crystal, space group, case, functional, volume [Å³/atom], experiment
Ru2AlNi, P2/m, at 5 GPa, DFT (LDA), 12.3, -
HfWN2, P3m1, -, SevenNet-0 (machine-learned potential), 10.8, -
Ag3CuIn8, C222, uniaxially strained by -0.8% along [100], DFT (r2SCAN), 21.6, -
PtNiGe2, Pmc21, (001) in-plane biaxial strain of -1.6%, PET-OMat-S (machine-learned potential), 15.1, -
Ti3Sn, Pm-3m, -0.75% uniaxial strain along [001], SevenNet-l3i5 (machine-learned potential), 18.1, -
TaNbCN, P3m1, -2.4% biaxial strain in the (0001) plane, PET-OMAD-S (machine-learned potential), 13.1, -
CdZnCl4, P2/m, -, rVV10, 23.4, -
FeNiSSe, Pmm2, (001) in-plane biaxial strain of -1%, rev-vdW-DF2, 17.1, -
Ba2HfZrP4, P4mm, +1% biaxial strain in the (001) plane, DFT (PBEsol), 27.9, -
Hg3SeTe2, P-3m1, -, MACE-MPA-0 (machine-learned potential), 27.9, -
In4PAs3, Amm2, -, r²SCAN+rVV10, 27.4, -
TlAlSSe, R3m, -, PET-OMat-S (machine-learned potential), 22.8, -
Li6CS, P-6m2, -1.5% biaxial strain in the (0001) plane, DFT (PBE), 12.1, -
Ta2NbN3, Imm2, "Imm2-type order, 50% pairs of dissimilar atoms", PET-OMAD-S (machine-learned potential), 10.6, -
La6MgInC2, P4/mmm, -, DFT (PBEsol), 27.9, -
GaAlNAs, P3m1, -, DFT (PBE), 16.7, -
Hg2Mg2S3Se, P3m1, -, DFT (PBE), 25.9, -
MgCd2PAs, P3m1, uniaxially strained by +1.2% along [11-20], SCAN, 21.3, -
GaAlNSb, Pmm2, -, PBE+D3(BJ), 18.4, -
yttrium orthoniobate, P-4m2, -, LAK, 11.8, YNbO4 (C2/c): volume 12.22 Å³/atom (diffraction)
Nb2WMo, P2/m, (100) in-plane biaxial strain of -1.2%, DFT (LDA), 15.8, -
Mg2Pt3O8, R-3m, (10-10) in-plane biaxial strain of +3%, MACE-MPA-0 (machine-learned potential), 12.5, -
Mg2TiSiO6, R3, -2% uniaxial strain along [1-100], DFT (PBE), 9.7, -
Cr2SbTe, P-6m2, -, AM05, 19.8, -
ScSbSe3, R3m, -, DFT (PBEsol), 24.6, -
AuBiSeTe, R3m, -, PBE+D3(BJ), 32.1, -
HfZr4O10, I4/m, -, SevenNet-l3i5 (machine-learned potential), 11.3, -
hexagonal La2O3, P-3m1, -1.5% biaxial strain in the (11-20) plane, DFT (PBE), 16.6, unstrained La2O3 (Ia-3): volume 18.62 Å³/atom (diffraction)
Al4P3As, Cm, -, PET-OMat-S (machine-learned potential), 21.5, -
Ruddlesden-Popper Sr2SnO4, I4/mmm, +1% biaxial strain in the (001) plane, CHGNet 0.3.0 (machine-learned potential), 15.6, -
Ga4Al2SbPAs4, C2, (001) in-plane biaxial strain of -2%, DFT (PBEsol), 22.7, -
Pb3Zr2O7, I4/mmm, -, DFT (r2SCAN), 15.1, -